Simulation summary

barium monogermanide (BaGe) in Cmcm, No. 63; DFT-PBEsol; density: 5.499 g/cm^3; average nearest-neighbor distance: 3.007 Å; lattice constant a: 4.995 Å; lattice parameter b: 11.96 Å; lattice constant c: 4.243 Å; mean bond length between the Ge site and its 2 nearest neighbours: 2.618 Å [expt.: a = 5.062, b = 11.954, c = 4.301 Å (X-ray diffraction, on the paper's own axes)]